Compound; Space group; System; Method; Remark; Result; observed
PbSr6GeO2; Cmcm, #63; -; r2SCAN; -; magnetic moment 0.0 μB per atom; -
ordered Sn0.5Ge0.5Te; Pm, #6; -; HSE06; -; calculated least direct gap 0.25 eV; -
(110)-oriented LaSr4AsSe4 surface; I4/mmm, #139; -; r²SCAN+rVV10; -; surface energy 0.6 J/m²; -
Zr4Sc21KAs20Te10; C2/m, #12; -; r2SCAN; -; bulk modulus 28 GPa; -
HfBeTe3; Cmc21, #36; -; HSE06+D3; -; calculated band gap 0.1 eV; -
rhombohedral lanthanum orthoferrite; -; -; HSE06; -; magnetic moment 0.0 μB per atom; LaFeO3 (orthorhombic perovskite, Pnma): saturation moment per atom 0.0088 μB (single crystal, in a saturating field, weak ferromagnetic moment of canted antiferromagnet, bulk)
Ni16Nb6Ge3As4; I4/mmm, #139; -; r2SCAN; -; bulk modulus 217 GPa; -
Fe4Sb5Te3; P1; no spin; r2SCAN; -; formation energy 0.1 eV per atom; -
AgSmTe2; P-421m, #113; -; r²SCAN+rVV10; -; formation energy -1.1 eV per atom; -
ordered Hg0.5Cd0.25Zn0.25Te; R3m, #160; -; HSE06; -; "calculated least direct gap 0.62 eV; calculated band gap with spin-orbit coupling 0.31 eV"; -
(0001)-oriented niobium subcarbide surface; P-3m1, #164; sites: 2; RPA, on RPBE's structures; -; adsorption energy of CO in the RPA -2.17 eV; -
montroydite (HgO); Pnma; -; r²SCAN+rVV10; -; "density 11.23 g/cm³; cohesive energy 2.24 eV/atom"; density 11.211 g/cm³ (montroydite, 298 K, X-ray cell volume), cohesive energy 401.32 kJ/mol (enthalpy of atomisation at 298.15 K)
WTaInTlO6; Imma, #74; -; r2SCAN; -; bulk modulus 150 GPa; -
ordered Cd0.2Zn0.8Se; I-4, #82; -; r2SCAN; -; bulk modulus 62 GPa; -
neptunium(III) telluride; Pnma, #62; -; r²SCAN+rVV10; -; "density 8.95 g/cm³; energy above competing phases -81 meV/atom; cohesive energy 4.86 eV/atom; states at Fermi level 0.00 per eV per atom"; -
barium difluoride; P-62m, #189; -; HSE06; -; "calculated least direct gap 8.42 eV; calculated band gap with spin-orbit coupling 8.36 eV"; BaF2 (fluorite, Fm-3m): smallest direct gap 11.0 eV (single crystal, Γ15-Γ1 interband transition, above exciton peak, reflection spectra), band gap 10.59 eV (low temperature)
ArXe35; P-6m2; -; rev-vdW-DF2; -; magnetic moment 0.0 μB per atom; -
Co7Li16Cs16BO32; P1, #1; -; r²SCAN+U; -; bulk modulus 40 GPa; -
AlSc3O6; R-3, #148; -; r2SCAN; -; volume 11 Å³ per atom; -
IrFeTa2GeSb; Pmn21, #31; -; r²SCAN+rVV10; -; formation energy -0.4 eV per atom; -
rhenium(IV) bromide; C2/m, #12; -; r²SCAN+rVV10; -; "shear modulus 12 GPa; Young's modulus 31 GPa"; -
InZr3; Pmma, #51; -; r2SCAN; -; "density 7.21 g/cm³; energy above competing phases 25 meV/atom; cohesive energy 5.14 eV/atom; states at Fermi level 0.78 per eV per atom"; -
ordered Sr2.5Ca0.5Ir2O9; P1, #1; -; r2SCAN; -; magnetic moment 0.0 μB per atom; -
YLu3O6; R3, #146; -; an estimate of Ce³⁺'s light (r²SCAN+U ΔSCF and a learned potential's force constants, scaled to measurement); -; estimated energy of Ce³⁺'s 5d-4f emission 2.46 eV; -
(0001)-oriented AgY2KO4 surface; P-3m1, #164; against: InP; band alignment (HSE06, as a correction to r²SCAN); about 3.5 eV less on a face of like energy; barrier for electrons from InP by HSE06 6.89 eV; -
Be2GaPN4; Pc; -; an optimally tuned hybrid (PBE-based, with a spin-orbit correction); -; calculated excess of the least direct gap over the band gap, by the optimally tuned hybrid 0.08 eV; -
silicon mononitride; P63/mmc, #194; -; r2SCAN; -; "shear modulus 59 GPa; Young's modulus 142 GPa"; -
As15Te2S16Br15; P1, #1; -; DD-r²SCANH with spin-orbit coupling; -; calculated band gap 1.3 eV; -
TiNb2S6; P63/mcm; (0001) surface, slab: large; the study of adsorption in BEEF-vdW (on RPBE's structures); -; spread of the adsorption energy of H over BEEF-vdW's ensemble 0.27 eV; -
LiZnN; F-43m; -; the RPA on formation and cohesion (on r²SCAN's orbitals); -; "formation energy by the RPA -0.39 eV per atom; cohesive energy by the RPA 2.83 eV per atom"; formation enthalpy -0.475 eV/atom (powder, high-temperature oxide melt drop solution calorimetry)
V17ZrB36; P6/mmm, #191; -; PBEsol; -; "shear modulus 251 GPa; Young's modulus 587 GPa"; -
Sc2Sr2O5; C2/m, #12; -; r2SCAN; -; volume 15 Å³ per atom; -